Calculated properties

With r2SCAN, we obtain for MAX-phase Zr₂InN (-0.75% biaxial strain in the (0001) plane) a lattice constant a of 3.267 Å, a lattice constant c of 14.99 Å, a density of 7.461 g/cm³, a mean distance to the nearest neighbour of 2.482 Å, a shortest distance from N to its first shell of neighbours of 2.269 Å and a longest distance from N to its first shell of neighbours of 2.269 Å. When unstrained Zr2InN (MAX phase, P63/mmc) is measured, a = 3.27, c = 14.83 Å. When unstrained Zr2InN (P63/mmc) is measured, the density is 7.53 g/cm³ (theoretical density from lattice parameters).
With HSE12s, we obtain for AlB2-type ScB2 (P6/mmm) (-0.8% biaxial strain in the (0001) plane) a volume of 9.8 Å³ per atom. When unstrained ScB2 (P6/mmm) is measured, the volume is 10.08 Å³/atom (diffraction).
Calculations on L12 ZrPt3 (Pm-3m) with r2SCAN yield a volume of 16.3 Å³ per atom. In the lab, ZrPt3 (Pm-3m) shows a volume of 15.88 Å³/atom (diffraction).
With PBEsol, we obtain for Be (P63/mmc) (+1.8% shear strain between [0001] and [11-20]) a resistivity at 300 K of 3.7 μΩ cm. Experiment gives unstrained Be (α hcp, P63/mmc) a resistivity of 4 μΩ cm (293 K).
With r2SCAN, we obtain for LaScCo₄Ni₂C₂ (I4/mmm, #139) a density of 7.854 g/cm³, a mean distance to the nearest neighbour of 2.098 Å, a lattice constant a of 5.436 Å, a lattice constant c of 8.028 Å, a mean distance from Sc to its 12 nearest neighbours of 2.759 Å and a mean distance from La to its 12 nearest neighbours of 2.759 Å.
Calculations on Ti₆Nb₃NiPd₂ (Cmmm, #65) (+1.12% shear strain between [100] and [001]) with PBEsol yield a lowest optical phonon at the zone centre (negative if imaginary) of 82.42 cm⁻¹.
With PBEsol, we obtain for TiMn₂Ga (Fm3̄m, #225) (+1.2% biaxial strain in the (001) plane) (remark: doubtful; without LO-TO splitting) a top optical phonon of 288 cm⁻¹.
Calculations on BaCaAg₂As₂ (P3̄m1, #164) (+2% biaxial strain in the (11-20) plane) with BEEF-vdW yield a volume of 26.7 Å³ per atom.
Calculations on YMoN₃ (Cmcm, #63) with mBEEF yield an energy of formation of -1.07 eV per atom.
With MACE-MPA-0+D3(BJ) (machine-learned potential), we obtain for AlSBr (Pmn21) (remark: without LO-TO splitting) a top optical phonon of 465 cm⁻¹.
With r2SCAN+D3(BJ)-ATM, we obtain for Ti₃Ir₂CuGaAl₂ (Amm2, #38) a density of states within about 0.2 eV of the Fermi level of 0.410 states/eV per atom.
With HSEsol+SOC, we obtain for WRu (Pmma, #51) a density of states within about 0.2 eV of the Fermi level of 0.747 states/eV per atom and a mean Fermi velocity of 4.396 10⁵ m/s.